DFT results

DyPo in R-3m, No. 166
functional: HSE06 hybrid DFT
max. atomic spin moment m_s: 4.146 μB

ilmenite TiNiO3, +2% uniaxial strain parallel to [0001]
functional: HSE06 hybrid DFT
max. atomic spin moment m_s: 1.724 μB
strain energy E_s: 2.938 meV/atom
tension-positive uniaxial stress: 4.773 GPa
experiment: unstrained TiNiO3 (trigonal, R-3): ordered moment = 2.2 μB (for Ni, 4.2 K)

H8Fe3P2O12 in P21/c
functional: HSE06 hybrid DFT
max. atomic spin moment m_s: 3.607 μB
experiment: ordered moment = 4.6 μB (for Fe, neutron diffraction)

Sr2UCoO6 in Fm-3m
functional: PBEsol+U
max. atomic spin moment m_s: 2.474 μB

Al4NiFeRu2 in P4mm, No. 99
functional: HSE06 hybrid DFT
max. atomic spin moment m_s: 2.658 μB

H4MnAs3NS6 in R3, No. 146, (0001) biaxial strain, ε = +1.5%
functional: r2SCAN meta-GGA
max. atomic spin moment m_s: 4.454 μB
strain energy E_s: 1.685 meV/atom
mean biaxial stress (tension positive): 0.947 GPa

paramelaconite (Cu4O3), (110) biaxial strain, ε = -2.4%
functional: r2SCAN meta-GGA
max. atomic spin moment m_s: 0.621 μB
strain energy E_s: 4.816 meV/atom
mean biaxial stress (tension positive): -2.662 GPa
experiment: unstrained Cu4O3 (I41/amd): ordered moment = 0.46 μB (single crystal, for Cu, single-crystal neutron diffraction)

PuCsCO5 in P63/mmc, No. 194
functional: HSE06 hybrid DFT
max. atomic spin moment m_s: 3.264 μB

RuRb2F6 in P-3m1, No. 164, with the lattice vectors of Cs2RuF6
functional: mBEEF
max. atomic spin moment m_s: 1.650 μB

MgV2O5 in Cmcm, +1.2% uniaxial strain along [001]
functional: HSE06 hybrid DFT
max. atomic spin moment m_s: 1.030 μB

TiVO4 in Pmc21, -0.75% biaxial strain in the (001) plane
functional: MS2
max. atomic spin moment m_s: 1.017 μB

Mn2RhSe4 in C2/m, spins parallel
functional: r2SCAN+SOC
max. atomic spin moment m_s: 3.556 μB
magnitude of the largest atomic orbital magnetic moment: 0.026 μB